Computed values

[PBEsol] BN [F-43m], (110) slab, 11.5 Å film: ionization potential = 6.70 eV
[PBE] NbMoN2 [P-6m2], (11-20) slab, 4.3 Å film: DOS near EF (about ±0.2 eV) = 0.704 states/eV per atom
[PET-OMat-S+D3(BJ) (machine-learned potential)] InGa3Te2Se2 [P3m1], Sn on the Ga site (next to 1 Ga and 3 Se), 1 in 12: energy of substitution = 0.75 eV
[PW91] In2GaSb3 [Imm2], (010) slab, 13.8 Å film: ionization potential = 4.35 eV
[PBEsol] SrAgNiAs2 [I-4m2], neutral As-on-Ag antisite, under +2% of biaxial strain in the (001) plane, 25-atom cell: mean outward NN displacement Δr around the defect = 0.037 Å, maximum host-atom displacement = 0.479 Å
[RPBE+D3] CdMg3F8 [C2/m]: calculated max. energy gap near EF = 5.583 eV, calculated ε(lowest unoccupied) − ε(highest occupied) = 5.583 eV
[Stillinger-Weber (force field)] Cd2HgTe3 [I-4m2]: V/N = 33.9 Å³/atom
[WC] Bi2TaNbSe8, freestanding sheet: workfunction = 5.62 eV
[PBE] Ti3IrSi4 [Pm], Ge on the Si site (site 2 of 4), 25% Ge (remark: doubtful: the average over energy may be far from the value at the Fermi level itself, and can even change the other way): DOS near EF (about ±0.4 eV) = 0.552 states/eV per atom
[r2SCAN+D4] Al5P3As2, (100) film, about 8 Å thick ({110} on the underlying cubic axes), with Sb for the outermost As: CBM depth below vacuum = 4.17 eV
[PBEsol] T′-La2CuO4 [I4/mmm], (100) surface, 7.9 Å film (remark: doubtful): DOS near EF (about ±0.2 eV) = 0.397 states/eV per atom
[PBE] CuAl2-type CrSb2: a = 6.532 Å, lattice parameter c = 5.759 Å
[SevenNet-l3i5 (machine-learned potential)] Na5LiF6 [P-3m1], neutral Li interstitial, 36-atom cell, from the pure elements: formation energy = -0.41 eV
[PBEsol] Ga3AlIn2N6 [P31m]: reciprocal of the direction-averaged inverse hole effective mass = 0.388 m0, GH = 85.39 GPa, E_Hill = 219.3 GPa, highest Gamma-point phonon wavenumber of the calculated cell = 721.9 1/cm, excess enthalpy over a mechanical mixture of P3m1 GaAlN2 and P3m1 GaInN2 = -16.33 meV per atom, νH = 0.284
[PBE] Hf2Zr2Si4Se3S [I4mm]: bulk elastic modulus = 78 GPa
[PBE] SnPtS4, freestanding sheet: ionization potential = 6.11 eV
[PBE] MgCd3O4 [Cm], (010) slab, 7.1 Å film: CBM depth below vacuum = 4.71 eV
[HSE06] chalcopyrite MgSnAs2, neutral As interstitial, 32-atom cell: highest spin magnetic moment among all atomic sites = 0.140 μB
[MS2] wurtzite InN [P63mc], (10-10) slab, 12.4 Å film: ionization potential = 5.21 eV
[PBE] In2AgSn [P4/mmm], (110) slab, 7.0 Å film: DOS near EF (about ±0.2 eV) = 0.458 states/eV per atom
[PW91] face-centered cubic Au: V/N = 18.3 Å³/atom; vs lab value: volume 16.96 Å³/atom (diffraction)
[LDA] Zr2NbC2N [P-3m1], Ta on the Nb site, 1 in 4 (remark: doubtful: it includes the strain energy of another functional's geometry): energy of substitution = -0.19 eV
[LDA] Ti2MoAl [Fm-3m], (110) surface, 8.9 Å film: DOS near EF (about ±0.2 eV) = 1.003 states/eV per atom
[PET-OMAD-S (machine-learned potential)] B20 NiSi [P213], (001) slab, 8.9 Å film: surface energy = 0.98 J/m2
[rev-vdW-DF2] GeBiSbTe4 [R3m]: V/N = 31.9 Å³/atom
[r2SCAN+D3(BJ)] Bi3SbS6 [Cm]: average electron effective mass = 0.28 m0
[PBEsol] B27 TiSi, (001) slab, 9.9 Å film: DOS near EF (about ±0.2 eV) = 0.843 states/eV per atom
[PBE+D3(BJ)] TiS2 [P-3m1], freestanding sheet, 3 layers: nearest-neighbor distance averaged over all atoms = 2.412 Å, height difference Δz between the highest and lowest atoms = 14.02 Å, mean layer spacing = 5.574 Å
[r2SCAN] LuScTa2O8 [Cm]: average electron effective mass = 1.00 m0
[revPBE+D3(BJ)] wurtzite CdTe [P63mc], (11-20) slab, 4.6 Å film: calculated direct band gap = 2.632 eV; vs lab value: CdTe (P63mc): band gap 1.47 eV (film, UV-Vis absorption)
[PBEsol] RuCu [R-3m], (10-10) slab, 5.3 Å film: nearest-neighbor distance averaged over all atoms = 2.495 Å, film thickness (nucleus to nucleus) = 4.298 Å, minimum nearest-neighbour distance = 2.446 Å
[r2SCAN+rVV10] Fe4Co [I4/mmm], (001) slab, 21.4 Å film: calculated bandgap energy = 0.00 eV